Computed values

Formula; Space group; Case; Theory; Remark; Result; experimental value
zinc zirconate; R3c, No. 161; -; GGA-PBE; doubtful; hole mass (harmonic mean over directions) 2.748 m_e; -
AlN4ScY2; R3m, No. 160; R3m ordered phase, 10% dissimilar pairs; GGA-PBEsol; -; energy relative to the R3m order with 20% unlike pairs 10.87 meV/atom; -
alpha-gallium(III) oxide; -; -; GGA-PBE; -; volume 10 Å³ per atom; Ga2O3 (C2/m): volume 10.44 Å³/atom (273 K, diffraction)
4H-silicon carbide; P63mc, No. 186; uniaxial strain ε = +2.4% along [1-100]; PBE0@PBE; -; theoretical smallest direct gap 4.964 eV; unstrained SiC (3C, F-43m): smallest direct gap 6.0 eV (298 K)